{"compound": "rhombohedral MnIn2SnO6", "space_group": "R-3", "method": "r2SCAN+U shifted to the HSE06 gap", "calculated absorption onset energy minus bandgap [eV]": 0.92, "direct optical absorption onset E_onset at 10 μm⁻¹ [eV]": 4.14, "optical absorption coefficient for vertical transitions at a wavelength of 589 nm [per μm]": 0.35, "ideal PCE at 0.5 μm absorber thickness (direct transitions only) [%]": 11.0}
{"compound": "cubic HfNi4Au", "space_group": "F-43m", "method": "r2SCAN meta-GGA", "orbital-resolved DOS at E_F for Hf 5d (eV⁻¹ per Hf atom)": 0.22, "orbital-resolved DOS at E_F for Ni 3d (eV⁻¹ per Ni atom)": 0.76, "orbital-resolved DOS at E_F for Au 5d (eV⁻¹ per Au atom)": 0.055}
{"compound": "monoclinic CsNpPuO6", "space_group": "C2/m", "method": "r2SCAN+U", "magnetisation μ_0M [T]": 0.20}
{"compound": "tetragonal HfNbAg", "space_group": "P4/nmm", "method": "r2SCAN meta-GGA", "ρ × λ (worst axis) [×10⁻¹⁶ Ω m²]": 18.4}
{"compound": "orthorhombic CaNiPt", "space_group": "Imma", "method": "r2SCAN meta-GGA", "ρ × λ (worst axis) [×10⁻¹⁶ Ω m²]": 12.7}
{"compound": "orthorhombic CrAsS", "space_group": "Pca2_1", "method": "r2SCAN meta-GGA", "shear modulus [GPa]": 67.1, "E-modulus [GPa]": 164, "transverse contraction ratio": 0.22, "calculated density [g/cm³]": 5.02, "bulk modulus B [GPa]": 99.5, "universal anisotropy index A^U": 0.16}
{"compound": "Sc5Se7", "space_group": "C2/m", "method": "r2SCAN meta-GGA", "density of states at the Fermi level [per eV per atom]": 0.23}
{"compound": "monoclinic La2MgZrO6", "space_group": "P2_1/c", "method": "r2SCAN meta-GGA", "energy offset between the first and second valence bands [eV]": 0.00}
{"compound": "monoclinic Sc4Pd3Zn2", "space_group": "C2/m", "method": "r2SCAN meta-GGA", "perceptual lightness L*": 72, "CIE a*": 4, "b* (CIELAB color)": 3, "CIELAB chroma": 5}
{"compound": "La2Au4GaAl3", "space_group": "P-4m2", "method": "r2SCAN meta-GGA", "R at λ = 450 nm [%]": 50, "R at λ = 550 nm [%]": 56, "R at λ = 633 nm [%]": 56, "R at λ = 650 nm [%]": 57}
{"compound": "triclinic Ti4Ta2Nb", "space_group": "P-1", "method": "r2SCAN meta-GGA", "shortest Ti–Nb bond length [Å]": 2.78, "shortest Ta–Nb bond length [Å]": 2.80}
{"compound": "MnSb2N4H8S4", "space_group": "C2/c", "method": "r2SCAN+rVV10", "bulk modulus K [GPa]": 30}
{"compound": "triclinic Ba8Bi4O17", "space_group": "P1", "method": "r2SCAN shifted to the HSE06 gap", "refractive index extrapolated to infinite wavelength": 2.14, "electronic contribution to the dielectric constant": 4.58, "n(589 nm)": 2.34, "optical anisotropy Δn in the long-wavelength limit": 0.083, "birefringence (λ = 589 nm)": 0.180, "direct optical absorption onset E_onset at 1 μm⁻¹ [eV]": 2.48}
{"compound": "C5H6N4", "space_group": "P-1", "method": "r2SCAN+rVV10", "cell volume per atom [Å³/atom]": 9, "experiment": "volume = 9.72 Å³/atom (295 K, diffraction)"}
{"compound": "hexagonal La5Sn3C", "space_group": "P6_3/mcm", "method": "r2SCAN meta-GGA", "main component V_zz of the EFG tensor at Sn [×10²¹ V/m²]": 16.4, "electric field gradient asymmetry η at the tin nucleus": 0.41, "main component V_zz of the EFG tensor at C [×10²¹ V/m²]": -0.88, "electric field gradient asymmetry η at the carbon nucleus": 0.00}
{"compound": "trigonal Au2Zn7", "space_group": "P-3m1", "method": "r2SCAN meta-GGA", "intraband plasma frequency [eV]": 8.04, "√⟨v_F²⟩ [×10⁵ m/s]": 13.7, "interconnect figure of merit ρλ [×10⁻¹⁶ Ω m²]": 11.0, "min. plasma freq. [eV]": 7.53, "largest principal plasma frequency [eV]": 8.28, "ρ × λ (best axis) [×10⁻¹⁶ Ω m²]": 10.6}